{"compound": "BaZn", "space_group": "Pm-3m", "method": "SevenNet-0 (machine-learned potential)", "longitudinal wave speed cL in a polycrystal [km/s]": 2.443, "transverse wave speed cT in a polycrystalline solid [km/s]": 1.313, "Debye temperature from elastic constants [K]": 133.5}
{"compound": "Au", "space_group": "Fm-3m", "method": "PET-OMAD-S (machine-learned potential)", "longitudinal wave speed cL in a polycrystal [km/s]": 3.089, "transverse wave speed cT in a polycrystalline solid [km/s]": 0.954, "Debye temperature from elastic constants [K]": 126.0, "experimental value": "longitudinal speed of sound = 3.2 km/s, transverse speed of sound = 1200 m/s (293 K, hard-drawn), Debye temperature = 175 K (Bloch-Grüneisen fit to resistivity)"}
{"compound": "ZnMgFeH6", "space_group": "F-43m", "method": "MACE-MPA-0+D3(BJ) (machine-learned potential)", "longitudinal wave speed cL in a polycrystal [km/s]": 7.070, "transverse wave speed cT in a polycrystalline solid [km/s]": 3.769, "Debye temperature from elastic constants [K]": 666.5}
{"compound": "CsCl-type SiRu", "method": "PET-OMat-S (machine-learned potential)", "longitudinal wave speed cL in a polycrystal [km/s]": 6.922, "transverse wave speed cT in a polycrystalline solid [km/s]": 3.731, "Debye temperature from elastic constants [K]": 532.1}
{"compound": "BaCu3Ru4O12", "space_group": "Im-3", "method": "SevenNet-l3i5 (machine-learned potential)", "longitudinal wave speed cL in a polycrystal [km/s]": 6.468, "transverse wave speed cT in a polycrystalline solid [km/s]": 3.104, "Debye temperature from elastic constants [K]": 469.7}
{"compound": "austenite (Fe)", "method": "MACE-MPA-0 (machine-learned potential)", "remark": "not the ground state", "longitudinal wave speed cL in a polycrystal [km/s]": 4.269, "transverse wave speed cT in a polycrystalline solid [km/s]": 2.897, "Debye temperature from elastic constants [K]": 432.4, "experimental value": "Fe (Im-3m): longitudinal speed of sound = 5950 m/s (293 K), transverse speed of sound = 3.23 km/s (293 K, isotropic solid); Fe (α (bcc), Im-3m): Debye temperature = 470 K (ferromagnetic)"}
{"compound": "sphalerite-type CdTe", "method": "SevenNet-0 (machine-learned potential)", "longitudinal wave speed cL in a polycrystal [km/s]": 2.952, "transverse wave speed cT in a polycrystalline solid [km/s]": 1.353, "Debye temperature from elastic constants [K]": 137.0, "experimental value": "longitudinal speed of sound = 3.4 km/s (zincblende, 300 K), transverse speed of sound = 1.7 km/s (zincblende, 300 K), Debye temperature = 164 K (sphalerite, 0 K)"}
{"compound": "MgZnAl4O8", "space_group": "F-43m", "method": "MACE-MPA-0 (machine-learned potential)", "longitudinal wave speed cL in a polycrystal [km/s]": 9.033, "transverse wave speed cT in a polycrystalline solid [km/s]": 4.992, "Debye temperature from elastic constants [K]": 775.5}
{"compound": "YHg", "space_group": "Pm-3m", "system": "on the lattice of YZn", "method": "CHGNet 0.3.0 (machine-learned potential)", "longitudinal wave speed cL in a polycrystal [km/s]": 3.785, "transverse wave speed cT in a polycrystalline solid [km/s]": 1.143, "Debye temperature from elastic constants [K]": 136.2}
{"compound": "antifluorite Mg2Ge", "space_group": "Fm-3m", "method": "PBE+D3", "longitudinal wave speed cL in a polycrystal [km/s]": 5.955, "transverse wave speed cT in a polycrystalline solid [km/s]": 3.758, "Debye temperature from elastic constants [K]": 444.6, "experimental value": "Debye temperature = 488 K (calorimetric, specific heat)"}
{"compound": "L12 Ni3Si", "system": "same cell size and shape as Ni3Ge", "method": "CHGNet 0.3.0 (machine-learned potential)", "longitudinal wave speed cL in a polycrystal [km/s]": 4.906, "transverse wave speed cT in a polycrystalline solid [km/s]": 1.737, "Debye temperature from elastic constants [K]": 261.4}
{"compound": "L12 PdCu3", "space_group": "Pm-3m", "method": "PET-OMAD-S (machine-learned potential)", "longitudinal wave speed cL in a polycrystal [km/s]": 4.866, "transverse wave speed cT in a polycrystalline solid [km/s]": 2.348, "Debye temperature from elastic constants [K]": 341.2, "experimental value": "PdCu3 (Fm-3m): Debye temperature = 323 K (calorimetric, disordered)"}
{"compound": "C15 LuAl2", "system": "same cell size and shape as ScAl2", "method": "PET-OMat-S (machine-learned potential)", "longitudinal wave speed cL in a polycrystal [km/s]": 5.581, "transverse wave speed cT in a polycrystalline solid [km/s]": 3.409, "Debye temperature from elastic constants [K]": 426.0, "experimental value": "unstrained LuAl2 (MgCu2 type, Fd-3m): Debye temperature = 384 K (calorimetric, specific heat)"}
{"compound": "Ge", "space_group": "Ia-3", "method": "GGA-PBE", "longitudinal wave speed cL in a polycrystal [km/s]": 4.466, "transverse wave speed cT in a polycrystalline solid [km/s]": 2.646, "Debye temperature from elastic constants [K]": 311.3, "experimental value": "Ge (Fd-3m): longitudinal speed of sound = 5.5 km/s (single crystal), transverse speed of sound = 3.18 km/s (298 K, quasi-isotropic); Ge (diamond cubic, Fd-3m): Debye temperature = 378 K (calorimetric, from low-temperature heat capacity)"}
{"compound": "Heusler Co2MnGa", "method": "PET-OMat-S (machine-learned potential)", "longitudinal wave speed cL in a polycrystal [km/s]": 6.179, "transverse wave speed cT in a polycrystalline solid [km/s]": 3.406, "Debye temperature from elastic constants [K]": 500.4, "experimental value": "Debye temperature = 360 K (L21 full Heusler, single crystal, calorimetric, specific heat)"}
{"compound": "elpasolite Cs2LiLaI6", "method": "SevenNet-0 (machine-learned potential)", "longitudinal wave speed cL in a polycrystal [km/s]": 2.171, "transverse wave speed cT in a polycrystalline solid [km/s]": 1.110, "Debye temperature from elastic constants [K]": 103.1}
{"compound": "ordered Si0.5Ge0.5", "space_group": "P63/mmc", "method": "r²SCAN", "longitudinal wave speed cL in a polycrystal [km/s]": 5.154, "transverse wave speed cT in a polycrystalline solid [km/s]": 2.640, "Debye temperature from elastic constants [K]": 336.8}
{"compound": "Sr2TiMnO6", "space_group": "Fm-3m", "method": "SevenNet-0 (machine-learned potential)", "remark": "not the ground state", "longitudinal wave speed cL in a polycrystal [km/s]": 6.741, "transverse wave speed cT in a polycrystalline solid [km/s]": 3.937, "Debye temperature from elastic constants [K]": 570.9}
{"compound": "NiSi", "space_group": "P213", "system": "same cell size and shape as RuSi", "method": "MACE-MPA-0 (machine-learned potential)", "longitudinal wave speed cL in a polycrystal [km/s]": 4.013, "transverse wave speed cT in a polycrystalline solid [km/s]": 1.885, "Debye temperature from elastic constants [K]": 267.6, "experimental value": "unstrained NiSi (Pnma): Debye temperature = 497 K (single crystal, calorimetric, T^3 term of the low-temperature specific heat)"}
{"compound": "rock-salt BaS", "space_group": "Fm-3m", "method": "PET-OMat-S (machine-learned potential)", "longitudinal wave speed cL in a polycrystal [km/s]": 4.200, "transverse wave speed cT in a polycrystalline solid [km/s]": 2.404, "Debye temperature from elastic constants [K]": 246.3}
{"compound": "Ta3VC4", "space_group": "Pm-3m", "method": "SevenNet-0 (machine-learned potential)", "longitudinal wave speed cL in a polycrystal [km/s]": 6.372, "transverse wave speed cT in a polycrystalline solid [km/s]": 3.158, "Debye temperature from elastic constants [K]": 476.8}
{"compound": "TiGe", "space_group": "F-43m", "system": "same cell size and shape as PbGe", "method": "SevenNet-l3i5 (machine-learned potential)", "longitudinal wave speed cL in a polycrystal [km/s]": 3.785, "transverse wave speed cT in a polycrystalline solid [km/s]": 1.875, "Debye temperature from elastic constants [K]": 194.4}
{"compound": "Rh", "space_group": "Fm-3m", "method": "GFN1-xTB (tight binding)", "longitudinal wave speed cL in a polycrystal [km/s]": 5.065, "transverse wave speed cT in a polycrystalline solid [km/s]": 2.674, "Debye temperature from elastic constants [K]": 367.3, "experimental value": "longitudinal speed of sound = 6190 m/s, or 6.19 km/s, transverse speed of sound = 3470 m/s, Debye temperature = 480 K (fcc)"}
{"compound": "HgTe", "space_group": "F-43m", "method": "CHGNet 0.3.0 (machine-learned potential)", "longitudinal wave speed cL in a polycrystal [km/s]": 1.866, "transverse wave speed cT in a polycrystalline solid [km/s]": 0.242, "Debye temperature from elastic constants [K]": 24.80, "experimental value": "longitudinal speed of sound = 2.76 km/s (298 K), Debye temperature = 147 K"}
{"compound": "PbTiO3", "space_group": "Pm-3m", "system": "same cell size and shape as PbZrO3", "method": "PET-OMat-S (machine-learned potential)", "longitudinal wave speed cL in a polycrystal [km/s]": 4.626, "transverse wave speed cT in a polycrystalline solid [km/s]": 2.703, "Debye temperature from elastic constants [K]": 364.5, "experimental value": "unstrained PbTiO3 (P4mm): Debye temperature = 337 K (polycrystal, calorimetric, specific heat)"}
{"compound": "Pb2HfTaO6", "space_group": "Fm-3m", "method": "MACE-MPA-0 (machine-learned potential)", "longitudinal wave speed cL in a polycrystal [km/s]": 4.822, "transverse wave speed cT in a polycrystalline solid [km/s]": 2.430, "Debye temperature from elastic constants [K]": 336.2}
{"compound": "ordered Cd0.75Zn0.25S", "space_group": "P-43m", "method": "SevenNet-0 (machine-learned potential)", "longitudinal wave speed cL in a polycrystal [km/s]": 4.217, "transverse wave speed cT in a polycrystalline solid [km/s]": 1.982, "Debye temperature from elastic constants [K]": 228.3}
{"compound": "rock-salt SnTe", "space_group": "Fm-3m", "method": "GGA-PBEsol", "longitudinal wave speed cL in a polycrystal [km/s]": 3.669, "transverse wave speed cT in a polycrystalline solid [km/s]": 2.166, "Debye temperature from elastic constants [K]": 227.2, "experimental value": "longitudinal speed of sound = 3250 m/s (ultrasonic pulse echo), transverse speed of sound = 1.75 km/s (ultrasonic pulse echo), Debye temperature = 150 K (rock salt, 300 K)"}
{"compound": "Y3ScP4", "space_group": "Pm-3m", "method": "GGA-PBEsol", "longitudinal wave speed cL in a polycrystal [km/s]": 6.439, "transverse wave speed cT in a polycrystalline solid [km/s]": 3.841, "Debye temperature from elastic constants [K]": 458.1}
{"compound": "CsCl-type ScCu", "method": "SevenNet-0 (machine-learned potential)", "longitudinal wave speed cL in a polycrystal [km/s]": 4.868, "transverse wave speed cT in a polycrystalline solid [km/s]": 1.993, "Debye temperature from elastic constants [K]": 259.9}
{"compound": "zinc-blende HgSe", "space_group": "F-43m", "method": "LDA", "longitudinal wave speed cL in a polycrystal [km/s]": 3.055, "transverse wave speed cT in a polycrystalline solid [km/s]": 1.345, "Debye temperature from elastic constants [K]": 148.6, "experimental value": "Debye temperature = 151 K (zincblende, from elastic constants, low-temperature limit)"}
{"compound": "GaAlAsSb", "space_group": "I212121", "method": "r²SCAN", "longitudinal wave speed cL in a polycrystal [km/s]": 4.941, "transverse wave speed cT in a polycrystalline solid [km/s]": 2.870, "Debye temperature from elastic constants [K]": 320.7}